Simulation summary

* Fr2PoSe4 (space group Cmcm): r²SCAN+rVV10 volume 37 Å³/atom
* NaEuC₂O₆ (space group R3̄): r²SCAN volume 12 Å³/atom
* Sn₂GaNa (space group C222₁): r²SCAN volume 27 Å³/atom
* SnFeCsSe₃ (space group Fmmm): r²SCAN+rVV10 volume 30 Å³/atom
* SbSe₂Br₇ (space group P2₁/m): r²SCAN+D4 volume 32 Å³/atom
* MnBiSe₂I (space group C2/m): r²SCAN+rVV10 volume 27 Å³/atom
* SnIn₂ZnN₄ (space group P4̄2m): r²SCAN volume 15 Å³/atom
* Zn₃Ca₂BaSi₃ (space group P6̄m2): r²SCAN volume 23 Å³/atom
* Al₅Rb₂Cs₂F₁₉ (space group P4/mmm): r²SCAN volume 14 Å³/atom
* CaAlCH (space group P3m1): HSE06 volume 13 Å³/atom
* Mn₄P₂Se (space group R3m): r²SCAN+rVV10 volume 20 Å³/atom
* Sn₃IrCo₂Hf₃ (space group P6̄2m): r²SCAN volume 18 Å³/atom
* VFe₄CuO₈ (space group C2/m): r²SCAN+U volume 11 Å³/atom
* Lu2UO6 (space group P42/mnm): GGA-PBE volume 14 Å³/atom
* CuAg₂AsS₄ (space group Pmn2₁): r²SCAN volume 21 Å³/atom
* LiLuSe2 (space group R-3m): r²SCAN+rVV10 volume 22 Å³/atom
* HfLuO₂N (space group Pnma): r²SCAN+rVV10 volume 11 Å³/atom
* MnCs₃O₃ (space group P1̄): r²SCAN volume 24 Å³/atom
* NaIO₃ (sodium iodate) (space group Pnma): r²SCAN volume 15 Å³/atom; vs observed: volume 14.94 Å³/atom (diffraction)
* MgSr₂IF₅ (space group C2/m): r²SCAN volume 18 Å³/atom
* YCuSi (space group P-62m): GGA-PBE volume 18 Å³/atom; vs observed: YCuSi (P63/mmc): volume 18.49 Å³/atom (diffraction)
* Ni₃YB (space group Pm3̄m): r²SCAN volume 13 Å³/atom
* La8Ru4I3 (space group R-3m): r²SCAN+rVV10 volume 33 Å³/atom
* NdBr₂F (space group P6₃/mmc): r²SCAN+rVV10 volume 26 Å³/atom
* MnKOF₂ (space group I4/mcm): r²SCAN volume 13 Å³/atom
* NbRuNa₂O₆ (space group P2₁/c): r²SCAN+rVV10 volume 11 Å³/atom
* EuNa₄Te₃ (space group I4/mcm): GGA-PBE volume 32 Å³/atom
* TlS (thallium monosulfide) (space group Pnma): r²SCAN+rVV10 volume 29 Å³/atom; vs observed: TlS (I4/mcm): volume 25.76 Å³/atom (diffraction)
* RuFe₂Mn₃As₃ (space group Amm2): GGA-PBE volume 14 Å³/atom
* AlB₆ (space group Pm3̄m): GGA-PBE volume 10 Å³/atom
* SrSiF₆ (strontium fluorosilicate) (space group R3̄m): HSE06 volume 12 Å³/atom
* Ni₂VTiSi₂ (space group Pmn2₁): r²SCAN volume 12 Å³/atom